Calculated properties

[LDA] FeNi6Ge (P4/mmm), +0.8% uniaxial strain along [001]: magnetic moment = 0.65 Bohr magnetons per atom
[PBEsol] ScSbIn2O6 (R3): formation enthalpy = -1.99 eV/atom
[rVV10] C10H4F2O2S (Pnma), external pressure of 1.5 GPa: harmonic average of the effective mass of holes over crystal directions = 5.802 m_0
[MS0] LaPt4In (Cmmm): electronic DOS in a window of about ±0.2 eV centered on the Fermi energy = 0.389 states/eV per atom
[BEEF-vdW] Pt2Co5Ni3 (P3m1) (remark: doubtful: it includes the strain energy of another functional's geometry): formation enthalpy = 0.05 eV/atom
[r2SCAN] AgTiPt6 (P4/mmm): theoretical density = 17.93 g/cm^3, average distance from each atom to its closest neighbor = 2.748 Å, lattice parameter a = 3.943 Å, cell length c = 7.901 Å, mean bond length between the Ag site and its 12 nearest neighbours = 2.828 Å
[r2SCAN] CoNiSi2 (P21): formation enthalpy = -0.46 eV/atom
[PET-OMat-S (machine-learned potential)] A15 Zr3Au (Pm-3n), biaxial ε∥ = +3%, (111) plane: average volume per atom = 21.8 Å³/atom [experiment: unstrained Zr3Au (Pm-3n): volume = 20.64 Å³/atom (diffraction)]
[MACE-MPA-0+D3(BJ) (machine-learned potential)] lithium orthoniobate (I-42m) (remark: without LO-TO splitting): highest phonon wavenumber at q = 0 (without LO–TO splitting) = 768 cm⁻¹
[r2SCAN] Au2NbSe (R-3m): formation enthalpy = 0.22 eV/atom
[PET-OMAD-S (machine-learned potential)] Ge2Sn2Se3Te (P4mm) (remark: without LO-TO splitting): highest phonon wavenumber at q = 0 (without LO–TO splitting) = 165 cm⁻¹
[HSE06] Ba2FeCu3Ga10 (Cm), external pressure of 10 GPa: electronic DOS in a window of about ±0.4 eV centered on the Fermi energy = 0.242 states/eV per atom
[LAK] CuYS2 (P-4m2): strong-absorption onset (α = 10 μm⁻¹) = 2.612 eV, reflectance R at λ = 589 nm = 24.46 %, real part of the complex refractive index at 589 nm = 2.956, k at 589 nm = 0.042, real part of the complex refractive index at 193 nm = 2.195, k at 193 nm = 1.413
[PET-OMat-S (machine-learned potential)] Nb5W4 (P-3m1): frequency of the lowest Γ-point optical mode (negative values denote imaginary frequencies) = 99.10 cm⁻¹
[mBJ] hexagonal diamond silicon, applied [11-20]–[0001] shear of +1.5% (remark: doubtful): conduction-band effective mass = 0.30 m_0 [experiment: unstrained Si (phase not stated): electron mass = 0.19 m_e (light electrons (smaller of two masses))]
[PBEsol] In2ZrC (P63/mmc): single-crystal elastic constant C33 = 191.5 GPa, single-crystal elastic constant C44 = 30.65 GPa, VRH Poisson's ratio = 0.332, vL (polycrystal) = 4.492 km s⁻¹, vt (polycrystal) = 2.255 km s⁻¹, Debye temperature (elastic) = 286.1 K